{"formula": "vacancy-ordered double perovskite Cs₂TeBr₆", "xc": "rSCAN", "atomic volume [Å³ per atom]": 37.4, "observed": "volume 35.85 Å³/atom (diffraction)"}
{"formula": "ordered Cd₀.₅Hg₀.₅Be₂S₃", "sg": "No. 156", "xc": "DFT (r2SCAN)", "atomic volume [Å³ per atom]": 17.7}
{"formula": "Co1 Ni2 Pt6 Zn3", "sg": "No. 12", "xc": "GAM", "atomic volume [Å³ per atom]": 14.2}
{"formula": "Ba2 Bi1 O6 Ta1", "sg": "No. 12", "case": "+1% biaxial strain in the (100) plane", "xc": "DFT (r2SCAN)", "atomic volume [Å³ per atom]": 16.0}
{"formula": "In2 Zn1 Zr1", "sg": "No. 139", "xc": "vdW-DF2", "atomic volume [Å³ per atom]": 23.1}
{"formula": "Au9 Nb2 V1", "sg": "No. 164", "xc": "DFT (r2SCAN)", "atomic volume [Å³ per atom]": 17.8}
{"formula": "Ag2 Bi1 Cu1 O4", "sg": "No. 1", "xc": "DFT (PBEsol)", "atomic volume [Å³ per atom]": 14.6}
{"formula": "Mo2 W7", "sg": "No. 164", "xc": "EAM (force field)", "atomic volume [Å³ per atom]": 15.9}
{"formula": "Au1 Cr1 O2", "sg": "No. 63", "xc": "hybrid DFT (HSE06)", "atomic volume [Å³ per atom]": 12.0}
{"formula": "C2 Si1 W1", "sg": "No. 186", "xc": "SevenNet-l3i5 (machine-learned potential)", "atomic volume [Å³ per atom]": 11.6}
{"formula": "Ag1 Ga2 Na1 Te4", "sg": "No. 82", "case": "-2.25% biaxial strain in the (001) plane", "xc": "hybrid DFT (HSE06)", "atomic volume [Å³ per atom]": 32.2}
{"formula": "Al2 Cu1 Ni4 Zn1", "sg": "No. 65", "xc": "hybrid DFT (HSE06)", "atomic volume [Å³ per atom]": 11.6}
{"formula": "BaAg2GaGe", "sg": "I4mm", "xc": "MACE-MPA-0 (machine-learned potential)", "atomic volume [Å³ per atom]": 23.8}
{"formula": "Hf2 Pt3 Rh1", "sg": "No. 99", "xc": "hybrid DFT (HSE06)", "atomic volume [Å³ per atom]": 16.9}
{"formula": "A15 V₃Sn", "case": "-0.5% biaxial strain in the (001) plane", "xc": "CHGNet 0.3.0 (machine-learned potential)", "atomic volume [Å³ per atom]": 15.3, "observed": "unstrained V3Sn (Pm-3n): volume 15.39 Å³/atom (diffraction)"}
{"formula": "Ag3 As6 C6 Co1", "sg": "No. 162", "xc": "DFT (PBEsol)", "atomic volume [Å³ per atom]": 21.4}
{"formula": "ordered Ga₀.₅Al₀.₅P₀.₇₅Sb₀.₂₅", "sg": "No. 156", "xc": "PET-OMAD-S (machine-learned potential)", "atomic volume [Å³ per atom]": 22.1}
{"formula": "Bi1 F1 K2 O3", "sg": "No. 107", "xc": "hybrid DFT (HSE06)", "atomic volume [Å³ per atom]": 16.7}
{"formula": "Cd1 Pb6 Te7", "sg": "No. 139", "xc": "GFN1-xTB (tight binding)", "atomic volume [Å³ per atom]": 30.1}
{"formula": "In6As5N", "sg": "P31m", "case": "+0.5% biaxial strain in the (10-10) plane", "xc": "DFT (PBEsol)", "atomic volume [Å³ per atom]": 25.7}
{"formula": "Co1 Ga2 Ni1", "sg": "No. 123", "xc": "hybrid DFT (HSE06)", "atomic volume [Å³ per atom]": 11.8}
{"formula": "ordered Sn₀.₂Ge₀.₁Si₀.₇", "sg": "No. 160", "xc": "DFT (r2SCAN)", "atomic volume [Å³ per atom]": 23.1}
{"formula": "Ga2Sc2AlN5", "sg": "R3m", "xc": "DFT (PBEsol)", "atomic volume [Å³ per atom]": 9.9}
{"formula": "CsCl-type KH", "sg": "Pm-3m", "case": "+1.2% biaxial strain in the (001) plane", "xc": "DFT-LDA", "atomic volume [Å³ per atom]": 17.4, "observed": "unstrained KH (Fm-3m): volume 23.15 Å³/atom (diffraction)"}
{"formula": "Ag1 Cu5", "sg": "No. 65", "xc": "PET-OMat-S (machine-learned potential)", "atomic volume [Å³ per atom]": 12.8}
{"formula": "Ag1 Cs1 Mg1 S2", "sg": "No. 67", "case": "+1.5% biaxial strain in the (010) plane", "xc": "DFT (PBEsol)", "atomic volume [Å³ per atom]": 27.0}
{"formula": "wurtzite GaP", "sg": "No. 186", "xc": "PET-MAD-S 1.6 (machine-learned potential)", "atomic volume [Å³ per atom]": 20.2, "observed": "GaP (F-43m): volume 20.24 Å³/atom (diffraction)"}
{"formula": "F3 O4 Sb1 Sn3", "sg": "No. 146", "xc": "vdW-DF2", "atomic volume [Å³ per atom]": 19.5}
{"formula": "TaV5W2", "sg": "I4/mmm", "xc": "PET-MAD-S 1.6 (machine-learned potential)", "atomic volume [Å³ per atom]": 14.7}
{"formula": "Mg3 Mn1 O4", "sg": "No. 221", "xc": "DFT (r2SCAN)", "atomic volume [Å³ per atom]": 9.7}
{"formula": "CaNiAg4", "sg": "P-6m2", "xc": "DFT (PBEsol)", "atomic volume [Å³ per atom]": 18.7}
{"formula": "Ag2In3", "sg": "P-3m1", "xc": "rev-vdW-DF2", "atomic volume [Å³ per atom]": 23.8}